Simulation summary

Na4Hg3F13 in P-1, no. 2; r²SCAN; volume per atom 14.8 Å³ per atom
LiTi2Cl6 in P-1, no. 2, transition: Curie; r2SCAN+U+rVV10 fit to orders; paramagnetic Curie temperature θp by total-energy mapping of magnetic orders 553 K
Cs2Li2SnO4 in P-1, no. 2; evGW0; calculated band gap 5.62 eV
Li5Ca2Zr3N7 in R3m, no. 160; GGA-PBEsol; volume per atom 10.9 Å³ per atom
EuRhIn2 in Cmcm, no. 63; r²SCAN; bulk modulus B 71 GPa
Bi2CuO2I3 in C222_1, no. 20; r2SCAN+rVV10; density 7.52 g/cm3; energy relative to competing phases 58 meV/atom; cohesive energy Ec 3.22 eV/atom
HoZn3 in Cmcm, no spin; r²SCAN; density 8.35 g/cm3; Fermi-level density of states 0.394 per eV per atom
CaAlPO in P4/nmm, no. 129; r²SCAN (remark: the magnetic order is undecided); magnetic moment 0.03 μ_B/atom
BaNb2(CN)8 in P422; GGA-PBEsol; magnetic moment 0.00 μ_B/atom
CsCrCl3 in C2221; r2SCAN+rVV10; volume per atom 26.2 Å³ per atom [observed: CsCrCl3 (P63mc): volume 28.38 Å³/atom (diffraction)]
Ta3BO9 in P3, no. 143; a learned potential, which relaxed it where DFT didn't; MLFF-relaxed volume 16.09 Å³ per atom; ΔEf (MLIP-only relaxation) -2.852 eV/atom; ML-predicted energy above hull at the ML-relaxed geometry 193 meV/atom
NaLiSiF6 in P321; G0W0 from r2SCAN; lowest direct Eg^QP (G0W0 from r2SCAN) 13.66 eV; difference between the direct and fundamental band gaps (G0W0 from r2SCAN) 0.00 eV
Na2Fe2Se3S in C2, no. 5; r2SCAN+rVV10; density 3.55 g/cm3; energy relative to competing phases 30 meV/atom; cohesive energy Ec 3.68 eV/atom
K3CoO4 in I-42m, no. 121; r²SCAN; formation energy from the elements -1.35 eV/atom
Ba2MnTiO6 in Fm-3m, no. 225; r2SCAN+U; formation energy from the elements -2.92 eV/atom
CuMn(CO3)2 in P-1; r2SCAN+U; formation energy from the elements -1.55 eV/atom
SrHfCl6 in Fddd, no. 70; GGA-PBE; formation energy from the elements -2.11 eV/atom
Li2GaBO4 in Pmn21; r²SCAN; magnetic moment 0.00 μ_B/atom
SrMgGe in Pnma, no. 62; HSE; calculated minimum direct band gap 0.40 eV; density 3.95 g/cm3; energy relative to competing phases 9 meV/atom
BaSbCl in Pnma, no. 62; HSEsol; volume per atom 30.5 Å³ per atom
tetragonal PdO in P42/mmc; GGA-PBE; G 35 GPa; Young's modulus of elasticity 99 GPa
BaMgSi in Cmc21; r²SCAN; magnetic moment 0.00 μ_B/atom
ThTc2O6 in R32, no. 155; r²SCAN; maximum atomic magnetic moment μ_max 1.39 Bohr magnetons; μ0M 0.00 T; E(lowest non-FM order) − E(FM) -347 meV per magnetic atom
Fe3Sb in P6_3/mmc, no. 194; GGA-PBE; FM stabilisation energy with both spin configurations on a common structure 25.5 meV per magnetic atom; shift in FM stabilisation energy relative to antiparallel order for each 1% of volume expansion 0.56 meV per magnetic atom; volume expansion with ferromagnetically aligned spins relative to antiferromagnetically aligned spins 0.42 %; local moment size ratio mFM/m_AFM 1.02
LiSrScF6 in P-31c, no. 163; r²SCAN; magnetic moment 0.00 μ_B/atom
NiAsO4 in P3121, double counting: following, kelvin: 600; PBEsol+DMFT at 600 K; magnetic-ion PDOS normalized to the total DOS at the poorer DMFT gap edge (0 when the gap is absent or determined by a wide band) 48 %
WF3 in Pm-3m, no. 221, transition: Néel; r2SCAN+U+rVV10 fit to orders, Monte Carlo; antiferromagnetic ordering temperature T_N by total-energy mapping 319 K
Ba(OH)2·H2O in Cm, no. 8; r2SCAN+rVV10; mean linear thermal expansion coefficient at 300 K within the full quasi-harmonic approximation (r2SCAN) 34.4 ×10⁻⁶ K⁻¹; degree of cancellation of the positive CTE contribution by negative thermal expansion (NTE) modes at T = 300 K, calculated with r2SCAN 2 %
Re2TcNi2 in Cmcm, no. 63; r2SCAN+rVV10 (remark: the magnetic order is undecided); maximum atomic magnetic moment μ_max 0.22 Bohr magnetons; μ0M 0.10 T; magnitude of the spin polarisation P at the Fermi energy 13 %; E(lowest non-FM order) − E(FM) 2.7 meV per magnetic atom
Pb2(C2O4)Cl2 in C2/m; HSE; volume per atom 17.3 Å³ per atom
Cs2WBr6 in I4/mmm, no. 139; HSE; calculated band gap 1.16 eV
AgLaOS in P4/nmm; r2SCAN+D4; calculated minimum direct band gap 1.80 eV